Compound & Space group & System & measured & Theory & Remark & Result \\
\hline
cubic ZrPt$_{3}$ & - & - & volume 15.88 Å³/atom (diffraction) & MACE-MPA-0 (machine-learned potential) & - & average volume per atom 17 Å³/atom \\
Ga3Al2P4Sb & Cm & - & - & DFT (PBEsol) & - & average volume per atom 22 Å³/atom \\
RhAl$_{2}$ & P-62m & Pd$_\text{Rh}$ (site 1 of 2), 16.7% Pd-doped & - & HISS & - & density of states within about 0.4 eV of the Fermi energy 0.206 states/eV per atom \\
BiSb$_{3}$Te$_{6}$ & Imm2 & (100) facet, 8.7-Å-thick slab & bulk BiSb3Te6 (alloy, R-3m): band gap 0.17 eV (FTIR absorption edge) & HSE12s & - & calculated bandgap energy 0.0 eV \\
Sc3S4 & I4/mmm & - & - & DFT (PBEsol) & - & density of states within about 0.4 eV of the Fermi energy 0.291 states/eV per atom \\
In$_{2}$Ga$_{6}$N$_{7}$Sb & Pm & In$_\text{i}^{0}$, 32 atoms per supercell & - & DFT (PBEsol) & doubtful: a label or description may not fit the structure that was computed & greatest distance moved by any host atom 2.478 Å \\
CoAl$_{2}$ & P4/mmm & Zn$_\text{Al}$, site fraction 1/16 & - & DFT-LDA & - & density of states within about 0.4 eV of the Fermi energy 0.447 states/eV per atom \\
ScSb$_{3}$Se$_{4}$Te$_{2}$ & Cm & - & - & r2SCAN meta-GGA & - & calculated minimum direct band gap 1.001 eV \\
Sr2HFCl2 & P-4m2 & neutral Cl vacancy, 24-atom cell & - & HSE06 hybrid DFT & - & calculated largest eigenvalue gap in the neighborhood of the Fermi level 3.589 eV; calculated occupied-unoccupied gap 1.091 eV; net spin magnetisation per cell 1 μ_B; maximum local spin moment 0.017 μ_B \\
KGeTaS$_{5}$ & P-1 & Mo$_\text{Ta}$, site fraction 1/6 & - & HSE06 hybrid DFT & doubtful: it includes the strain energy of another functional's geometry & substitution energy E$_{sub}$ 2.5 eV \\
ordered Hf$_{0.6}$Ti$_{0.4}$S$_{2}$ & - & Se$_\text{S}$ (site 3 of 5) in a sheet, site fraction 1/20 & - & r2SCAN meta-GGA & - & CBM depth below vacuum 5.6 eV \\
Rb3NaW2O8 & P-3m1 & P substituting for O (2-fold site), 1 in 16 & - & HSE06 hybrid DFT & doubtful: it includes the strain energy of another functional's geometry & substitution energy E$_{sub}$ 5.1 eV \\
Ga$_{5}$AlN$_{3}$Sb$_{3}$ & Cm & Al$_\text{Sb}^{0}$ (site 2 of 2), 36-atom host supercell, chemical potentials taken from the elemental phases & - & HSE06 hybrid DFT & - & energy of formation 1.6 eV \\
4H(b)-TaSe$_{2}$ & - & Ru$_\text{Ta}$ (site 2 of 2), site fraction 1/12 & - & r2SCAN meta-GGA & - & density of states within about 0.4 eV of the Fermi energy 0.382 states/eV per atom \\
FeCo$_{6}$Pd & P3m1 & (11-20) facet, 6.3-Å-thick slab & - & HSE06 hybrid DFT & - & calculated bandgap energy 0.0 eV \\
TiRhPtZn & I-4m2 & Mn substituting for Rh, 12.5% Mn & - & vdW-DF2 & - & density of states within about 0.4 eV of the Fermi energy 0.450 states/eV per atom; spin polarisation in the vicinity of the Fermi level -13.90 %; net spin magnetisation per cell 1.422 μ_B; maximum local spin moment 2.157 μ_B \\
KLiZnO$_{2}$ & C2/m & - & - & r2SCAN meta-GGA & - & lattice constant a 10.76 Å; lattice parameter b 3.331 Å; cell parameter along the c axis 8.196 Å \\
Cs$_{2}$Cd$_{2}$AsBi & P4mm & Cs$_\text{i}^{0}$, 24 atoms per supercell & - & r2SCAN meta-GGA & - & greatest distance moved by any host atom 0.613 Å \\
CrHfCN & P3m1 & V$_\text{Cr}^{0}$ (site 3 of 3), 48-atom host supercell, chemical potentials taken from the elemental phases & - & PET-OMat-S (machine-learned potential) & - & energy of formation 3.1 eV \\
ScZrPd$_{4}$Ga$_{2}$ & P-6m2 & - & - & DFT (PBEsol) & - & density of states within about 0.4 eV of the Fermi energy 0.559 states/eV per atom \\
MgCuAs & P3m1 & (11-20) facet, 6.2-Å-thick slab & - & HSE06 hybrid DFT & - & calculated minimum direct band gap 0.833 eV \\
Rb$_{2}$CaBr$_{4}$ & C2/m & (110) facet, 8.2-Å-thick slab & - & HSE06 hybrid DFT & - & calculated bandgap energy 5.3 eV \\
MnNi3Te2Se2 & Cmm2 & - & - & MACE-MPA-0 (machine-learned potential) & - & formation energy -0.3 eV per atom \\
La6Co2Pd & P-31m & (11-20) surface, 7.0 Å film & - & r2SCAN+rVV10 & - & density of states within about 0.2 eV of the Fermi energy 1.050 states/eV per atom \\
BaPtBi$_{3}$ & Pmn2$_{1}$ & (010) facet, 6.5-Å-thick slab & - & SevenNet-l3i5 (machine-learned potential) & - & E$_{surf}$ 0.2 J/m^2 \\
B$_{2}$Al$_{3}$N$_{5}$ & Imm2 & - & - & DFT (PBEsol) & - & θ$_{D}$^el 1117 K \\
Pd9Au2Ag & P4/mmm & Co substituting for Au, 1 in 4 & - & r2SCAN meta-GGA & - & density of states within about 0.4 eV of the Fermi energy 0.958 states/eV per atom; spin polarisation in the vicinity of the Fermi level -17.89 %; maximum local spin moment 2.422 μ_B \\
Mg2MnSe3 & Imm2 & - & - & HSE12 & not the ground state & magnetic moment 0.8 μB per atom \\
W$_{2}$Rh$_{3}$Co$_{3}$ & P-6m2 & H$_\text{i}^{0}$, 24 atoms per supercell & - & DFT (PBEsol) & - & density of states within about 0.4 eV of the Fermi energy 0.721 states/eV per atom; spin polarisation in the vicinity of the Fermi level -5.03 %; net spin magnetisation per cell 3.945 μ_B; maximum local spin moment 0.509 μ_B \\
V3Ru5 & Pbam & Hf substituting for V (8-fold site), 1 in 12 & - & HISS & - & density of states within about 0.4 eV of the Fermi energy 0.296 states/eV per atom \\
Ni3In & Pm-3m & As substituting for In, 1 in 8 & - & r2SCAN meta-GGA & - & density of states within about 0.4 eV of the Fermi energy 0.734 states/eV per atom; spin polarisation in the vicinity of the Fermi level -44.88 %; net spin magnetisation per cell 6.234 μ_B; maximum local spin moment 0.299 μ_B \\
Hf$_{3}$V$_{3}$Ag$_{4}$ & Amm2 & - & - & DFT-LDA & doubtful: it includes the strain energy of another functional's geometry & formation energy 0.0 eV per atom \\